| Compound | Symmetry | expt. | Method | Result |
|---|---|---|---|---|
| Ca1 N1 P1 Sr2 | No. 46 | - | DFT (r2SCAN) | total magnetic moment per atom 0.0 μB per atom |
| Na1 Pb2 Sb1 Te4 | No. 8 | - | r²SCAN+rVV10 | mass per unit volume 6.78 g/cm³; formation energy with respect to competing phases 8 meV atom⁻¹; cohesion energy 3.02 eV per atom |
| Ga1 Si3 Sr2 | No. 156 | - | DFT (PBEsol) | E_form -0.5 eV per atom |
| S2 Sn1 | No. 58 | - | r²SCAN+rVV10 | V/N 22 Å³ per atom |
| Ni2 Sc1 Zr3 | No. 42 | - | DFT (PBEsol) | mass per unit volume 6.83 g/cm³; total DOS at the Fermi energy 1.15 per eV per atom |
| F4 Tl2 Zn1 | No. 139 | - | HSE06, of the electrons alone, at long wavelengths | refr. index 1.762; double refraction 0.016 |
| Ca1 Cd1 Ge2 N4 | No. 82 | - | hybrid DFT (HSE06) | total magnetic moment per atom 0.0 μB per atom |
| MoGe2 | Pnma | volume = 15.65 Å³/atom (diffraction) | DFT (r2SCAN) | V/N 16 Å³ per atom |
| In4 Pt1 W1 | No. 22 | - | r²SCAN+rVV10 | calculated band-gap energy 0.4 eV |
| Al3 Ge2 La3 Pd1 | No. 189 | - | DFT (r2SCAN) | E_form -0.8 eV per atom |
| La1 Nb1 O6 Ti1 | No. 9 | - | DD-r²SCANH with spin-orbit coupling | difference between the lowest direct and fundamental band gaps (E_dir − E_g) in DD-r2SCANH 0.17 eV |
| H1 Pd1 | No. 216 | - | linear response in PBEsol | λ 0.34 |
| Pt2 Th1 | No. 139 | - | DFT (PBEsol) | logarithmically averaged phonon energy ħω_log 11.4 meV; λ × mean-squared phonon energy 21 meV² |
| C1b MgAgAs | - | - | r²SCAN+rVV10 | calculated band-gap energy 0.0 eV |
| Al1 In1 Se3 | No. 36 | - | a calculation of effective masses (r²SCAN on HSE06+D3's structure, without spin-orbit coupling) | absolute VBM offset between spin channels 0.00 eV |
| B12 C2 Mg1 | No. 74 | - | GW (G0W0 from r²SCAN) | calculated band-gap energy 3.2 eV |